CaMg$_{4}$Cd$_{2}$ [#136]
functional: r2SCAN
magnetic moment: 0.00 Bohr magnetons per atom

olivine MgMnSiO$_{4}$
functional: HSE06
maximum phonon frequency ω$_{max}$ at Γ (HSE06, no NAC): 979 cm-1
maximum IR mode intensity calculated with HSE06: 741 km/mol per formula unit
total IR intensity per unit volume (HSE06): 56.28 km/mol per Å³
relative contribution of the most intense peak to the total infrared intensity at the HSE06 level: 17 %
frequency ω of the mode with the highest IR intensity at the HSE06 level: 871 cm-1

Ti$_{3}$Rh$_{2}$In$_{3}$ [#189]
functional: r²SCAN with the coupling to phonons
Sommerfeld coefficient γ (r2SCAN, SOC-corrected where applicable): 9.45 mJ/(mol K²)

ordered MgSe$_{0.75}$S$_{0.25}$ [#215]
functional: r²SCAN+rVV10
heat of formation: -1.50 eV atom⁻¹

TbAl4 [Imma]
functional: r2SCAN
volume per atom: 18.8 Å³/atom

ZnAlBS$_{4}$ [#82]
functional: r²SCAN+rVV10
lattice thermal conductivity κ$_{a}$ at room temperature from r2SCAN BTE calculations: 13.35 W m⁻¹ K⁻¹
lattice thermal conductivity along the b axis at room temperature (BTE, r2SCAN): 13.35 W m⁻¹ K⁻¹
phonon thermal conductivity along the c axis at room temperature from r2SCAN Boltzmann transport calculations: 16.77 W m⁻¹ K⁻¹
phonon MFP at 50% of cumulative κ$_{L}$ at room temperature from the Boltzmann transport equation with r2SCAN: 195.5 nm
Tr(κ$_{L}$)/3 of the isotopically pure material at room temperature (BTE, r2SCAN functional): 14.86 W m⁻¹ K⁻¹
τ$_{4ph}$⁻¹/τ$_{tot}$⁻¹ for heat-carrying modes (r2SCAN-BTE, T = 300 K): 4.7 %

Mn$_{4}$C [#221]
functional: r2SCAN
maximum atomic magnetic moment μ$_{max}$: 4.33 μB
J$_{s}$: 1.00 T
abs(P(E$_{F}$)): 22 %
energy by which FM order is favored over the best competing order: -228 meV per magnetic atom

BaCuScS$_{3}$ [#63]
functional: DD-r²SCANH with spin-orbit coupling
calculated band-gap energy: 1.96 eV
experiment: band gap = 2.06 eV (powder, diffuse reflection spectroscopy)